DFT results

Calculations on MgScTa (I4mm) (same cell size and shape as MgScZr) with HSE06 yield an electronic DOS in a window of about ±0.2 eV centered on the Fermi energy of 0.674 states/eV per atom and an average Fermi velocity of 3.701 10⁵ m/s.

Calculations on BaCu₂HfTe₄ (I222) with PBEsol yield an electron band mass of 0.41 mₑ.

With LDA, we obtain for ZrTaZn (Imma) an enthalpy of formation of -0.07 eV/atom.

With r2SCAN, we obtain for KAuCl₂ (C2/m) an εs of 3.5.

With PET-OMAD-S (machine-learned potential), we obtain for In2Ga2P3Bi (R3m) a lowest ω_opt(Γ) (< 0 if imaginary) of 34.12 cm⁻¹.

With PBEsol, we obtain for SrFeF6 (R-3) (remark: doubtful: it relaxed to a cell whose proportions differ from the given one's by over 8%; without LO-TO splitting) a highest Γ-point phonon frequency of 583 cm⁻¹.

With PBEsol, we obtain for MgHgGe2As4 (I-4) (+2.4% uniaxial strain along [001]) a lowest ω_opt(Γ) (< 0 if imaginary) of 37.85 cm⁻¹.

Calculations on Y₃NiZn₂Al₃ (P6̄2m) with HSE06 yield an electronic DOS in a window of about ±0.2 eV centered on the Fermi energy of 0.460 states/eV per atom.

With MACE-MPA-0 (machine-learned potential), we obtain for Ta₃C₂ (R3̄m) an enthalpy of formation of -0.68 eV/atom.

With LDA, we obtain for NbRuNiAl (I4̄m2) an enthalpy of formation of -0.44 eV/atom.

Calculations on CdGa2O4 (Imma) with MACE-MPA-0 (machine-learned potential) yield a cell volume per atom of 11.9 Å^3/atom.

With r2SCAN, we obtain for NaBeSb (P6₃/mmc) a cell parameter a of 4.159 Å, a c of 9.271 Å, a mass density of 3.676 g/cm3 and an average nearest-neighbor distance ⟨dNN⟩ of 2.713 Å. Experimentally, it has a = 4.144, c = 9.32 Å (diffraction) and a density of 3.71 g/cm³ (Ni2In type, directly measured density).